Calculations on CdO (Fm-3m) (-0.75% biaxial strain in the (111) plane) with SevenNet-0 (machine-learned potential) (remark: without LO-TO splitting) yield a highest optical phonon frequency at Γ of 248 cm^-1. Experiment gives unstrained CdO (rocksalt, Fm-3m) a highest zone-centre phonon of 262 cm⁻¹ (infrared measurements).